| Compound | Symmetry | System | experiment | Functional | Remark | Result |
|---|---|---|---|---|---|---|
| Cu2CdSnSeTe3 | Ama2 | - | - | PBEsol | - | volume 28.0 Å³/atom |
| YIn3AlN5 | R3m | - | - | PBEsol | - | formation energy -0.48 eV/atom |
| SnGe4Si7 | P3m1 | - | - | PET-MAD-S 1.6 (machine-learned potential) | - | bulk modulus 75 GPa |
| In1 Lu1 Te3 | Cmc2₁, orthorhombic | - | - | BLYP+D3(BJ) | - | hole mass (harmonic mean over directions) 0.362 m_e |
| h-BN | P63/mmc | - | - | LDA | - | mean electron effective mass 0.50 m_e |
| Bi1 Sb1 Te3 | - | atomically thin sheet, +1% uniaxial strain along a shortest lattice vector | - | HSEsol | - | calculated band gap 1.11 eV |
| N1 O1 Sc2 | R-3m, rhombohedral | - | - | BEEF-vdW | doubtful: it includes the strain energy of another functional's geometry | formation energy -2.52 eV/atom |
| Cd1 Ni2 Se4 Zn1 | I-42m, tetragonal | - | - | PET-OMat-S (machine-learned potential) | without LO-TO splitting | highest zone-center phonon frequency 249 cm-1 |
| CIN | Pmmn | - | CIN (R3m): formation enthalpy 166.2 kJ/mol, or 0.5742 eV/atom (298 K) | r2SCAN+D3(BJ)-ATM | - | formation energy 0.43 eV/atom |
| CH₃F₂NOS | P-1, triclinic | +2% biaxial strain in the (100) plane | CH3F2NOS (P-1): a = 5.22, b = 6.383, c = 7.041 Å (single crystal, 140 K, single-crystal X-ray diffraction, on the paper's own axes) | HSE06+D3 | - | lattice constant a 5.059 Å; lattice constant b 6.366 Å; lattice constant c 7.150 Å; density 1.808 g/cm³; mean distance to the nearest neighbour 1.302 Å; shortest distance from N to its first shell of neighbours 1.447 Å |
| In3 Pd2 | P-3m1, trigonal | -2% biaxial strain in the (10-10) plane | - | r2SCAN | - | volume 19.7 Å³/atom |
| Cd2 Hg3 Te5 | I-4m2, tetragonal | - | - | r2SCAN | - | shear modulus (Hill average) 13.72 GPa; Young's modulus (Hill average) 36.94 GPa; elastic constant C11 63.00 GPa; elastic constant C12 23.21 GPa; elastic constant C13 34.69 GPa; elastic constant C33 49.92 GPa |
| S3 Zr1 | P2₁/m, monoclinic | -0.75% uniaxial strain along [001] | unstrained S3 Zr1 (ZrSe3 type, P21/m): smallest direct gap 2.57 eV (single crystal, E perpendicular to b, optical absorption) | SCAN0 | - | calculated smallest direct gap 2.998 eV |
| Co3 Cu1 Nb2 | R-3m, rhombohedral | +2% biaxial strain in the (10-10) plane | - | HSE06 | - | density of states within about 0.2 eV of the Fermi level 0.599 states/eV per atom; energy relative to the unstrained cell 13.50 meV/atom; mean in-plane stress, positive in tension 8.316 GPa |
| pyrochlore Lu₂Pt₂O₇ | - | -3.6% biaxial strain in the (111) plane, other dimensions held | - | HSE06 | - | calculated smallest direct gap 3.953 eV; median energy of the optical transitions 8.396 eV |
| Au5 Mn2 Sb1 | I4/mmm, tetragonal | - | - | PBEsol | - | volume 17.2 Å³/atom |
| C₉H₃Br₂NO₂S | C2/c, monoclinic | - | - | HSE06+D3(BJ) | - | mean electron effective mass 6.73 m_e |
| Se1 Te2 Zr3 | R32, rhombohedral | - | - | LDA | - | volume 21.4 Å³/atom |
| Au1 Na1 Te2 | C2/m, monoclinic | +2% biaxial strain in the (001) plane | - | PBEsol | - | density of states within about 0.2 eV of the Fermi level 0.190 states/eV per atom; mean Fermi velocity 7.958 10⁵ m/s; energy relative to the unstrained cell 4.093 meV/atom; mean in-plane stress, positive in tension 1.077 GPa |
| Fe6 Ir1 Rh1 Ti8 | I4/mmm, tetragonal | - | - | r2SCAN+rVV10 | doubtful | calculated band gap 0.00 eV |
| B12 Y1 | Fm-3m, cubic | - | volume 8.11 Å³/atom (diffraction) | r2SCAN | - | volume 8.1 Å³/atom |
| Ag1 In5 La1 | P4/mmm, tetragonal | -1.5% biaxial strain in the (001) plane | - | HSE06 | - | energy relative to the unstrained cell 2.806 meV/atom; mean in-plane stress, positive in tension -1.271 GPa |
| BaBi2HfO6 | R3 | - | - | MACE-MPA-0 (machine-learned potential) | doubtful: the cell is unstable against strain in DFT | elastic constant C11 130.1 GPa; elastic constant C12 135.1 GPa; elastic constant C13 76.26 GPa; elastic constant C33 109.5 GPa; elastic constant C44 23.90 GPa |
| CsK2Ag3C6 | C2/m | - | - | r2SCAN | - | formation energy 0.27 eV/atom |
| Ni1 O4 Rb4 | C2/m, monoclinic | - | - | HSE06 | - | largest spin moment on one atom 1.020 μB |
| Al7 As7 In1 P1 | Cm, monoclinic | - | - | evGW0@r2SCAN | - | calculated smallest direct gap 2.044 eV |
| P1 Y5 | R-3m, rhombohedral | - | - | SevenNet-l3i5 (machine-learned potential) | - | bulk modulus 43 GPa |
| Co1 Fe3 Ni12 | P4/mmm, tetragonal | - | - | PET-OMat-S (machine-learned potential) | - | shear modulus (Hill average) 94.23 GPa; Young's modulus (Hill average) 237.8 GPa; elastic constant C11 242.4 GPa; elastic constant C12 128.5 GPa; elastic constant C13 128.3 GPa; elastic constant C33 242.5 GPa |
| Ag1 Lu1 S2 | R-3m, rhombohedral | - | - | PBEsol | - | volume 19.7 Å³/atom |
| La6Al2O | Fm-3m | - | - | TM | - | density of states within about 0.2 eV of the Fermi level 0.952 states/eV per atom |
| In1 Ru4 Sc5 | P4/mmm, tetragonal | - | - | r2SCAN | - | elastic constant C33 154.9 GPa; elastic constant C44 49.26 GPa; Poisson's ratio (Hill average) 0.305; longitudinal speed of sound in a polycrystal 5.223 km/s; transverse speed of sound in a polycrystal 2.768 km/s; elastic Debye temperature 354.5 K |
| Cs2 Cu2 Hf1 Te4 | C222, orthorhombic | - | - | B1WC | - | onset of strong absorption (10 per μm) 2.831 eV; reflectance at 589 nm 21.93 %; refractive index at 589 nm 2.761; extinction coefficient at 589 nm 0.002; refractive index at 193 nm 1.962; extinction coefficient at 193 nm 1.455 |